DFT results

According to r2SCAN+rVV10, monoclinic Ni3IrGe4 (space group Pm) has a mean atomic volume of 13.8 Å³/atom.

At the r2SCAN+rVV10 level, GdAg8Hg15ZnB7Se32 (space group P2) shows a mean atomic volume of 23.9 Å³/atom.

According to DFT (r2SCAN), NbFeOsAl (space group F-43m) has a mean atomic volume of 13.9 Å³/atom.

According to rev-vdW-DF2, cubic As2S9 (space group I213) has a mean atomic volume of 89.6 Å³/atom.

At the r2SCAN+U level, monoclinic AgMg8Ni15O24 (space group Cm) shows a mean atomic volume of 9.3 Å³/atom.

At the DFT (r2SCAN) level, tetragonal Li4SrO (space group P4/nmm) shows a mean atomic volume of 19.6 Å³/atom.

At the DFT (r2SCAN) level, NaCuO2 (space group Cmcm) shows a mean atomic volume of 12.9 Å³/atom. Experiment gives NaCuO2 (C2/m) a volume of 11.45 Å³/atom (diffraction).

At the r2SCAN+rVV10 level, Os3Ge3As4 (space group Im-3m) shows a mean atomic volume of 16.5 Å³/atom.

At the r2SCAN+rVV10 level, monoclinic Li2ZnSnS4 (space group C2/m) shows a mean atomic volume of 21.7 Å³/atom.

At the r2SCAN0 level, tetragonal CsBa2Sr4Ca2H5S6 (space group I4/mmm) shows a mean atomic volume of 24.3 Å³/atom.

According to HSEsol, monoclinic CuMg30BSe32 (space group C2) has a mean atomic volume of 25.2 Å³/atom.

According to DFT (r2SCAN), cubic Ba2GaTaO6 (space group Fm-3m) has a mean atomic volume of 13.1 Å³/atom.

At the DFT (r2SCAN) level, orthorhombic Co4Ni5Ga (space group Cmmm) shows a mean atomic volume of 10.9 Å³/atom.

According to DFT (r2SCAN), tetragonal TaMnAl5Si (space group P4/mmm) has a mean atomic volume of 14.6 Å³/atom.

According to r2SCAN0, orthorhombic Ba7Ca8GeO16 (space group Pmn21) has a mean atomic volume of 17.4 Å³/atom.

According to DFT (r2SCAN), trigonal Ba5Pa4O15 (space group P-3c1) has a mean atomic volume of 17.2 Å³/atom.

At the r2SCAN+rVV10 level, orthorhombic BiAsTe3 (space group Fdd2) shows a mean atomic volume of 33.7 Å³/atom.

At the DFT (r2SCAN) level, monoclinic Ba2BiV3O11 (space group P21/c) shows a mean atomic volume of 15.7 Å³/atom. Experiment gives it a volume of 15.39 Å³/atom (diffraction).

At the DFT-PBEsol level, hexagonal Zr5In2B8 (space group P-6m2) shows a mean atomic volume of 12.6 Å³/atom.

At the r2SCAN+rVV10 level, stibioclaudetite (SbAsO3) shows a mean atomic volume of 15.9 Å³/atom. Experimentally, it has a volume of 16.22 Å³/atom (diffraction).

At the r2SCAN+rVV10 level, Mg3In2Ge3Te9 (space group P3m1) shows a mean atomic volume of 30.1 Å³/atom.

According to DFT (r2SCAN), hexagonal Au2Ta4N3 (space group P63/mmc) has a mean atomic volume of 13.0 Å³/atom.

At the DFT (r2SCAN) level, orthorhombic ordered Hf0.5Ti1.5N (space group Amm2) shows a mean atomic volume of 13.1 Å³/atom.

According to r2SCAN+rVV10, monoclinic MgGaP12ON21 (space group P21/m) has a mean atomic volume of 10.1 Å³/atom.